HSE gives Fe4STe3 in No. 99 (+3% equibiaxial strain in (001)) a calculated Eg of 0.00 eV.
r²SCAN predicts that β-dialuminium titanium pentaoxide (-2.4% equibiaxial strain in (001)) has a lattice parameter a of 3.509 Å, a unit-cell edge length b of 9.124 Å, a lattice constant c of 9.873 Å, a mass density of 3.821 g/cm³, an average nearest-neighbor distance of 1.819 Å and a minimum first-shell distance around O of 1.798 Å. In experiments on Al2TiO5 (pseudobrookite, Cmcm), a = 3.6 Å (Cmcm setting, single-crystal X-ray diffraction, on the paper's own axes). In experiments on unstrained Al2TiO5 (Cmcm), the density is 3.77 g/cm³ (theoretical density).
SevenNet-0+D3(BJ) (machine-learned potential) predicts that Sr2NiSO6 in No. 87 (remark: doubtful) has a frequency of the lowest Γ-point optical mode (negative values denote imaginary frequencies) of 126.0 cm^-1.
r2SCAN+D3(BJ)-ATM predicts that V4ZnC2As in No. 187 (under uniaxial strain of -0.75% in the [11-20] direction) has an atomic volume of 11.7 Å³ per atom.
r²SCAN gives TiAg6Al6 in No. 71 an atomic volume of 17.1 Å³ per atom.
optPBE-vdW predicts that PtNb2Se6 in No. 12 (at 2 GPa) has an atomic volume of 22.0 Å³ per atom.
r²SCAN predicts that Sb4As2SeS2 in No. 2 (P-1 ordered phase) (remark: doubtful: it includes the strain energy of another functional's geometry) has a formation energy from the elements of -0.07 eV/atom.
HISS gives CH4P2O in No. 113 (at 3 GPa) a calculated Eg (direct) of 3.044 eV and a direction-averaged hole mass mh (harmonic mean) of 0.960 m₀.
HSE gives WPd5Te in P4/mmm a calculated Eg of 0.00 eV.
r²SCAN gives CrWMn2Rh12 in I4/mmm a formation energy from the elements of -0.23 eV/atom.
LDA gives SnSe2 (stannic selenide) in No. 166 a D(E) averaged from about 0.2 eV below to about 0.2 eV above EF of 0.232 states/eV per atom and a Fermi velocity averaged over the Fermi surface of 3.004 10⁵ m/s.
PBEsol+D3(BJ) gives C7H7NO2Se4 in No. 14 (in the unit cell of C7H7NO2S4) a me* of 2.17 m₀.
HSE predicts that SrCu4Sb4 in I4/m (on the lattice of SrAu4Sb4) has a D(E) averaged from about 0.2 eV below to about 0.2 eV above EF of 0.190 states/eV per atom.
GGA-PBEsol predicts that Rb4Te3Se in No. 6 (in the unit cell of Cs4Te3Se) has a median energy of optical transitions of 4.406 eV.
GGA-PBEsol gives Nb5Te4 in No. 87 (under uniaxial strain of +3% in the [001] direction) (remark: doubtful) a strain energy Es of 5.856 meV/atom.
HSE gives AuGe4 in No. 68 a calculated Eg of 0.00 eV.